Task: estimate the HSE06 hybrid DFT result for Fe substituting for P in CuPN2 in I-42d (1 in 8).
Answer: theoretical widest gap near the Fermi level 1.605 eV, theoretical gap between filled and empty levels 0.000 eV, net spin moment of the cell 3 μB and largest spin moment on one atom 3.693 μB

Q: What does HSE06 hybrid DFT give for a Hf_Cu center in cubic copper nitride (1-in-24 replacement)?
A: The theoretical widest gap near the Fermi level is 0.244 eV and the theoretical gap between filled and empty levels is 0.000 eV.
When undoped Cu3N (Pm-3m) is measured, the band gap is 1.75 eV.

Task: estimate the HSE06 hybrid DFT result for a P_Cu center in 3R-copper gallium oxide (14.3% P doping).
Answer: theoretical widest gap near the Fermi level 0.886 eV, theoretical gap between filled and empty levels 0.886 eV, net spin moment of the cell 2 μB and largest spin moment on one atom 0.475 μB
Experimentally, undoped CuGaO2 (R-3m) has a band gap of 2.55 eV (powder, optical absorption).

Q: What does HSE06 hybrid DFT give for ordered CdS0.375Se0.375Te0.25 in Pm?
A: The theoretical widest gap near the Fermi level is 1.285 eV and the theoretical gap between filled and empty levels is 1.285 eV.